- cesium samarium cadmium selenide CsSmCdSe3 (Cmcm, #63): LAK (remark: 4f levels left out) calculated min. direct gap 2.78 eV [experiment: band gap = 2.47 eV (single crystal, (010) face)]
- plattnerite (lead dioxide): HSE06 calculated min. direct gap 0.40 eV
- Ba2V4Te3O18 (C2/c), on the r2SCAN structure: CAM-B3LYP calculated min. direct gap 7.29 eV
- barium samarium indium telluride Ba2SmInTe5 (Cmc21, #36), structure relaxed with r2SCAN+rVV10: r²SCAN0 (remark: 4f levels left out) calculated min. direct gap 2.19 eV
- chromium(III) fluoride (R-3c, #167): revPBE calculated min. direct gap 1.72 eV
- chalcopyrite magnesium silicon phosphide: revPBE calculated min. direct gap 1.47 eV [experiment: band gap = 2.03 eV (chalcopyrite, 298 K, pseudodirect, E perpendicular to c, photoconductivity)]
- Cu2ZnGeSe4 (I-4), on the r2SCAN structure: HISS calculated min. direct gap 1.48 eV [experiment: band gap = 1.38 eV (powder, diffuse reflectance)]
- tetragonal Ru2Ge3: HSEsol calculated min. direct gap 0.76 eV [experiment: band gap = 0.34 eV (tetragonal high-temperature phase, high-temperature phase, gap derived from resistivity, resistivity vs temperature)]
- orthorhombic tantalum(V) nitride: revPBE calculated min. direct gap 1.50 eV
- orpiment (As2S3) (P21/c): r²SCAN-L calculated min. direct gap 2.29 eV [experiment: As2S3 (phase not stated): smallest direct gap = 2.8 eV (single crystal, absorption)]
- K3GdF6 (P21/c): HSEsol calculated min. direct gap 8.27 eV
- scheelite-type sodium periodate: PBE0 calculated min. direct gap 4.88 eV
- barium hexaboride (Pm-3m, #221): HSE06 calculated min. direct gap 0.40 eV
- ZrGeTe4 (Cmc21, #36), structure relaxed with r2SCAN+rVV10: QSGW with the vertex calculated min. direct gap 0.91 eV
- sodium tantalum oxide Na2Ta4O11 (R-3c, #167), geometry optimized with r2SCAN: r²SCANh calculated min. direct gap 4.96 eV [experiment: smallest direct gap = 4.5 eV (powder, UV-vis diffuse reflectance)]
- ScSI (Pmmn): HSEsol calculated min. direct gap 2.72 eV
- cesium hydroxide (Cmc21, #36): PBEsol calculated min. direct gap 3.93 eV
- zinc bromide (I41/acd, #142): HSE06+D3 calculated min. direct gap 4.49 eV
- Mg2GeSe4 (Pnma, #62): HSEsol calculated min. direct gap 2.54 eV [experiment: band gap = 2.02 eV (orthorhombic, single crystal)]
- calcium carbide (I4/mmm, #139): optB88-vdW calculated min. direct gap 2.40 eV
- TeI4 (I41/amd), on the r2SCAN+rVV10 structure: G₀W₀@r²SCAN calculated min. direct gap 2.67 eV
- calcite-type iron borate, geometry optimized at the r²SCAN+U level: HSE06 calculated min. direct gap 3.67 eV
- rubidium gold iodide RbAuI3 (C2/m, #12): revPBE+D3 calculated min. direct gap 0.36 eV
- yttrium gallium garnet (Y3Ga5O12): PBE0 calculated min. direct gap 6.08 eV [experiment: band gap = 6.6 eV (garnet, 298 K)]